First-principles data

Sc2Zr3Ge4 in P21/c; r2SCAN meta-GGA; G-modulus: 62 GPa; Young's modulus E: 158 GPa
La5Si3O in I4/mcm, (213) surface; r2SCAN meta-GGA; γ$_{surf}$: 0.87 J m⁻²
rhombohedral LaGaO$_{3}$; r2SCAN meta-GGA; mean atomic volume: 11.8 Å3/atom; vs lab value: volume 11.91 Å³/atom (diffraction)
Rb3AlO3 in C2/m; r2SCAN meta-GGA; mass density: 4.04 g/cm³; energy relative to competing phases: -62 meV per atom; cohesive energy: 4.16 eV per atom
Cd2 Hg1 S3 in Cc; strained cells' stresses (r²SCAN+rVV10); AMSET input longitudinal modulus: 83 GPa
Ag2 Mg1 Se4 Sn1 in P$\bar{4}$2m; r2SCAN meta-GGA; mass density: 5.11 g/cm³; energy relative to competing phases: 18 meV per atom; cohesive energy: 3.18 eV per atom
Ba2FeO4 in P21/c; r2SCAN meta-GGA; maximum magnetic moment on an individual atom: 2.79 μ_B; saturation magnetization: 0.00 T; magnetic energy difference ΔE = E$_{other}$ − E$_{FM}$ (lowest-energy other order): -9 meV per magnetic atom
Li2 S2 Zn1 in P3m1; r²SCAN+rVV10; mean atomic volume: 16.2 Å3/atom
Cu3PSe2S2 in Pmn21; r²SCAN, of the electrons alone, at long wavelengths; birefringence Δn: 0.141; refractive index: 3.186
Ag2CdSiS4 in Pc, (010) surface; r²SCAN+rVV10; γ$_{surf}$: 0.40 J m⁻²
Re3Fe13 in Amm2; r²SCAN+DMFT at 600 K with a fixed double counting, paramagnetic, with an assumed rate for phonons; ρ$_{DMFT}$(600 K): 68 uOhm cm; Seebeck coefficient S at T = 600 K from dynamical mean-field theory: 3 μV K⁻¹
B20 RuGe in P213; Boltzmann equation in r²SCAN; wave-like tunneling fraction of the lattice thermal conductivity at room temperature from the Boltzmann transport equation with r2SCAN: 1.71 %; κ$_{L}$,max/κ$_{L}$,min at room temperature (r2SCAN, BTE): 1.00; lattice contribution to the thermal conductivity along the least conducting axis at room temperature, calculated by solving the BTE with the r²SCAN functional: 8.93 W/(m·K); average phonon broadening relative to mode frequency at room temperature from the BTE with the r2SCAN functional: 0.71 %; isotropic average of the lattice thermal conductivity tensor at room temperature (Boltzmann transport, r2SCAN meta-GGA): 8.93 W/(m·K); direction-averaged κ$_{L}$ (r2SCAN, 300 K, 50 nm grains): 5 W/(m·K)
Cu2 Se2 Sn1 Te2 Zn1 in C2; r²SCAN+rVV10; G-modulus: 25 GPa; Young's modulus E: 66 GPa
O3 Sn1 Zr1 in R3m; HSE06 hybrid DFT; calculated VBM–CBM gap: 3.76 eV
N1 Sc2 in Fd$\bar{3}$m, spin-orbit: if heavy; anisotropic Eliashberg theory in r²SCAN; r2SCAN superconducting critical temperature from the anisotropic Eliashberg equations with any spin–orbit coupling (SOC) correction applied: 0.3 K
(21$\bar{3}$) Ge4 Hf3 Sc2 surface in P2$_{1}$/c; r2SCAN meta-GGA; γ$_{surf}$: 1.66 J m⁻²
BaMg2F6 in P4/mmm; r2SCAN meta-GGA; G-modulus: 29 GPa; Young's modulus E: 77 GPa
(104) Co1 Sc4 Zn3 surface in P4/mmm; r2SCAN meta-GGA; E$_{vac}$ − E$_{F}$: 3.80 eV
Bi1 Ti3 in Cmcm; r2SCAN meta-GGA; calculated VBM–CBM gap: 0.00 eV; vs lab value: Bi1 Ti3 (phase not stated): band gap 0 eV (a metal, no gap)
Cu2 In1 Sr2 in Immm; DFT (PBEsol); mean atomic volume: 24.6 Å3/atom
Al1 Si1 Te3 in P$\bar{3}$1m; Boltzmann equation in r²SCAN+D4; wave-like tunneling fraction of the lattice thermal conductivity at room temperature from the Boltzmann transport equation with r2SCAN: 3.42 %; isotropic average of the lattice thermal conductivity tensor at room temperature (Boltzmann transport, r2SCAN meta-GGA): 4.70 W/(m·K); mean relative phonon linewidth at room temperature (dispersion-corrected r2SCAN): 2.1 %; lattice contribution to the thermal conductivity along the least conducting axis at room temperature, calculated by solving the BTE with the r²SCAN functional: 1.02 W/(m·K); κ$_{L}$,max/κ$_{L}$,min (r2SCAN+vdW, 300 K): 6.41
ordered Mg$_{0.75}$Zn$_{0.25}$Se in P$\bar{4}$3m; Boltzmann equation in r²SCAN; wave-like tunneling fraction of the lattice thermal conductivity at room temperature from the Boltzmann transport equation with r2SCAN: 1.01 %; κ$_{L}$,max/κ$_{L}$,min at room temperature (r2SCAN, BTE): 1.00; lattice contribution to the thermal conductivity along the least conducting axis at room temperature, calculated by solving the BTE with the r²SCAN functional: 16.15 W/(m·K); average phonon broadening relative to mode frequency at room temperature from the BTE with the r2SCAN functional: 0.75 %; isotropic average of the lattice thermal conductivity tensor at room temperature (Boltzmann transport, r2SCAN meta-GGA): 16.15 W/(m·K); direction-averaged κ$_{L}$ (r2SCAN, 300 K, 20 nm grains): 3.66 W/(m·K)
Se2 Sn1 in R$\bar{3}$m; r²SCAN+rVV10; calculated difference between the minimum direct gap and the fundamental band gap of the freestanding monolayer: 0.35 eV; single-layer E$_{vac}$ − E$_{VBM}$ (E$_{vac}$ − E$_{F}$ for a metal): 6.33 eV; ΔE$_{vac}$ across an isolated layer: 0.00 eV; calculated ΔE$_{g}$ (free-standing 1L − bulk): 0.55 eV; net magnetic moment per unit area of a freestanding monolayer: 0 μB per nm²
BiTa2O6F in Imma, (110) surface; r2SCAN meta-GGA (remark: perhaps lowered by a distortion); γ$_{surf}$: 0.76 J m⁻²
(130) Ga4 Se1 surface in I4/m; r²SCAN+rVV10; E$_{vac}$ − E$_{F}$: 4.48 eV
O4 Sr1 Te1 in Pbcn; r2SCAN meta-GGA; magnetization M: 0.00 μB/atom
Ba3 Hf2 O7 in I4/mmm; PBE0; high-frequency dielectric constant ε$_{∞}$: 3.92; lowest optical phonon frequency ω$_{opt}$(Γ): 64 cm^-1; highest zone-centre vibrational frequency including the LO shift: 692 cm^-1
Al1 As3 Ba3 in Cmce; DD-r²SCANH with spin-orbit coupling; DD-r2SCANH minimum direct gap minus fundamental gap: 0.02 eV
Ga2 O4 Zn1 in Fd$\bar{3}$m, temperature: 300; Boltzmann equation in PET-OMat, on a structure that the potential relaxed and DFT didn't; coherence (tunnelling) conductivity normalised to total κ$_{L}$ at room temperature (BTE, MLIP force constants): 4.00 %; Γ$_{4ph}$/Γ$_{total}$ of heat-carrying modes (300 K, BTE, ML potential): 4.0 %; cutoff MFP giving half of the total lattice thermal conductivity at room temperature by the BTE with a machine-learned force field: 106.7 nm; κ$_{ph}$(300 K) along a from Boltzmann transport with a machine-learned force field: 18.44 W/(m·K); b-axis lattice thermal conductivity at room temperature (machine-learned interatomic potential, phonon BTE): 18.44 W/(m·K); c-axis phonon thermal conductivity κ$_{ph}$ at room temperature (Boltzmann transport equation, MLFF): 18.44 W/(m·K); vs lab value: thermal conductivity 19.46 W/(m K) (polycrystal, 295 K), thermal conductivity 22.1 W/(m K) (single crystal, 295 K, laser flash diffusivity)
Si in Ia-3; r2SCAN meta-GGA; magnetization M: 0.00 μB/atom
Ga2S5 in C2/c; a calculation of effective masses (r²SCAN on HSE06+D3's structure, without spin-orbit coupling); separation ΔE between the top valence band and the next lower band at the hole band edge: 0.00 eV
(10$\bar{1}$1) As2 Be1 K4 surface in R$\bar{3}$m; r2SCAN meta-GGA; γ$_{surf}$: 0.23 J m⁻²